At the DFT (PBEsol) level, MgPt2Ni intermetallic (Cmmm) (+4.5% shear strain between [010] and [100]) (remark: without LO-TO splitting) shows a top optical phonon of 355 cm⁻¹.

At the DFT (PBEsol) level, 2H-SiC (P63mc) (+1% uniaxial strain along [11-20]) (remark: without LO-TO splitting) shows a top optical phonon of 826 cm⁻¹. In the lab, unstrained SiC (3C (zinc blende), F-43m) shows a highest zone-centre phonon of 797.5 cm⁻¹ (292 K, FTIR reflectance).

According to PET-OMat-S (machine-learned potential), Ba2AuSb (barium gold antimonide) (P4/mmm) (remark: without LO-TO splitting) has a top optical phonon of 102 cm⁻¹.

According to MEAM (force field), Pt2Mo-type Ni2V (Immm) (-0.8% biaxial strain in the (010) plane) (remark: doubtful: it relaxed to a cell whose proportions differ from the given one's by over 8%; without LO-TO splitting) has a top optical phonon of 423 cm⁻¹.

At the SevenNet-l3i5 (machine-learned potential) level, Ag2CuPbTe4 (silver copper lead telluride) (I-42m) (remark: without LO-TO splitting) shows a top optical phonon of 166 cm⁻¹.

At the DFT (PBEsol) level, InScO2 (R-3m) (remark: without LO-TO splitting) shows a top optical phonon of 598 cm⁻¹.

At the DFT (PBEsol) level, Ga5N2As2Sb (R3m) (+1% biaxial strain in the (0001) plane) (remark: doubtful: differences from other cells or methods may come from unequal k-meshes, smearings or other settings; without LO-TO splitting) shows a top optical phonon of 593 cm⁻¹.

According to DFT (PBEsol), Ag3VS2Se2 (Cmm2) (on the lattice of Na3VS2Se2) (remark: without LO-TO splitting) has a top optical phonon of 448 cm⁻¹.